Calculated properties

[HSE06 hybrid DFT] diamond-cubic Ge: calculated band gap = 0.76 eV
[HSE06 hybrid DFT] Ba4SrTe5 in I4/mmm: calculated band gap = 2.32 eV
[r2SCAN meta-GGA] Mo4Ti in R-3m, No. 166: volume = 15.6 Å³ per atom
[PET-OMAD-S (machine-learned potential)] Rh5W in P-62m, No. 189: elastic constant C44 = 119.9 GPa, Poisson's ratio (Hill average) = 0.313, longitudinal speed of sound in a polycrystal = 5.818 km/s, transverse speed of sound in a polycrystal = 3.036 km/s, elastic Debye temperature = 422.6 K
[AM05] ordered GaSb0.2As0.8 in I-4m2, No. 119: energy of formation = -0.27 eV per atom
[PET-OMat-S (machine-learned potential)] BHf3P2Ru3 in P-62m, No. 189: volume = 14.4 Å³ per atom
[DFT (PBEsol)] AgBi2CoIn2 in F222, No. 22: net moment = 0.07 μB per atom
[r2SCAN meta-GGA] MgZnSi in P-62m: volume = 16.6 Å³ per atom
[r2SCAN+SOC] PdSi2Zr2 in C2/m, No. 12: density of states within about 0.4 eV of the Fermi level = 0.561 states/eV per atom
[r2SCAN-L] N4RuTiV2 in P-3m1, No. 164: density of states within about 0.2 eV of the Fermi level = 0.474 states/eV per atom
[HSE06 hybrid DFT] Ba2Au4ZnGaIn2 in C222, +2% biaxial strain in the (001) plane: energy relative to the unstrained cell = 1.935 meV/atom, mean in-plane stress, positive in tension = 0.751 GPa
[r2SCAN+rVV10] MgCd2Se2Te in Cm: volume = 29.8 Å³ per atom
[HSE06 hybrid DFT] anatase O2Ti, +1% uniaxial strain parallel to [110]: calculated band gap = 3.60 eV [experimental value: unstrained O2Ti (anatase, I41/amd): band gap 3.2 eV]
[DFT (PBEsol)] Nb3Ta4 in R-3m, No. 166: elastic constant C33 = 262.2 GPa, elastic constant C44 = 60.10 GPa, Poisson's ratio (Hill average) = 0.370, longitudinal speed of sound in a polycrystal = 4.481 km/s, transverse speed of sound in a polycrystal = 2.033 km/s, elastic Debye temperature = 262.3 K
[r2SCAN meta-GGA] CdNa2S3SeSn in P1, No. 1: hole mass (harmonic mean over directions) = 0.707 m_e, highest zone-centre vibration of the computed cell = 344.9 cm⁻¹, energy of mixing from Na2CdSnS4 and Na2CdSnSe4 in the I-4 structure = 1.028 meV/atom
[rev-vdW-DF2] S2Si in P6322, No. 182 (remark: without LO-TO splitting): top optical phonon = 616 cm⁻¹ [experimental value: S2Si (bulk chain structure of edge-sharing tetrahedra, Ibam): highest zone-centre phonon 630 cm⁻¹ (Raman)]
[DFT (PBEsol)] InMg2Rh3 in P-3m1, No. 164: bulk modulus = 147 GPa
[Stillinger-Weber (force field)] CdHgSe3Zn in Pmm2, No. 25: bulk modulus = 56 GPa
[rigid-ion Morse (force field)] CuGdO2 in P63/mmc, No. 194, pressurized to 1.5 GPa (remark: doubtful: it relaxed to a cell whose proportions differ from the given one's by over 8%): volume = 15.6 Å³ per atom
[DFT (PBEsol)] Nb4Si4TaTi3 in C2/m, No. 12: density of states within about 0.4 eV of the Fermi level = 0.610 states/eV per atom, shear modulus (Hill average) = 83.99 GPa, Young's modulus (Hill average) = 218.3 GPa, highest zone-centre vibration of the computed cell = 422.7 cm⁻¹, Poisson's ratio (Hill average) = 0.300, longitudinal speed of sound in a polycrystal = 6.406 km/s
[rVV10] Li2Bi2O2SSe in P4mm: bulk modulus = 65 GPa
[HSE06 hybrid DFT] CdIn2GeSb2As2 in Fmm2: energy of mixing from CdIn2GeAs4 and CdIn2GeSb4 in the I-42m structure = 25.83 meV/atom
[HSE06 hybrid DFT] GaInN4Sc2 in C2/m, No. 12: calculated smallest direct gap = 3.025 eV
[DFT (PBEsol)] Ge6Ta2W in C222, No. 21: bulk modulus = 173 GPa
[PET-OMAD-S (machine-learned potential)] AgYZn in P-6m2, No. 187: shear modulus (Hill average) = 25.40 GPa, Young's modulus (Hill average) = 68.03 GPa, elastic constant C11 = 135.2 GPa, elastic constant C12 = 69.70 GPa, elastic constant C13 = 49.18 GPa, elastic constant C33 = 72.51 GPa
[DFT (PBEsol)] Nb4Rh4Sn3Sb in P-43m, +0.5% biaxial strain in the (111) plane: volume = 19.3 Å³ per atom
[r2SCAN meta-GGA] cinnabar CdTe: calculated band gap = 0.59 eV [experimental value: CdTe (F-43m): band gap 1.51 eV (single crystal, 300 K, optical absorption)]
[HSE06 hybrid DFT] CaMg5P4 in P-3m1, +1.6% biaxial strain in the (0001) plane: lowest optical phonon at the zone centre (negative if imaginary) = 86.08 cm⁻¹
[DFT (PBEsol)] Cr5W in C2/m, No. 12: energy of formation = 0.06 eV per atom
[r2SCAN meta-GGA] ordered TaGe0.5Si1.5 in P4mm, No. 99: resistivity from phonons at 300 K (in the basal plane) = 9.592 μΩ cm, resistivity from phonons at 300 K (along c) = 13.57 μΩ cm, electron-phonon coupling constant λ = 0.299, electrons' mean free path at 300 K = 13.09 nm [experimental value: TaGe0.5Si1.5 (alloy, P6222): resistivity 73 μΩ cm (298 K)]
[r2SCAN meta-GGA] Na2CdSnS4 in I-4, +3.38% shear strain between [110] and [001] (remark: without LO-TO splitting): top optical phonon = 350 cm⁻¹
[MACE-MPA-0 (machine-learned potential)] O4TeZn in P2/c, No. 13 (remark: without LO-TO splitting): top optical phonon = 693 cm⁻¹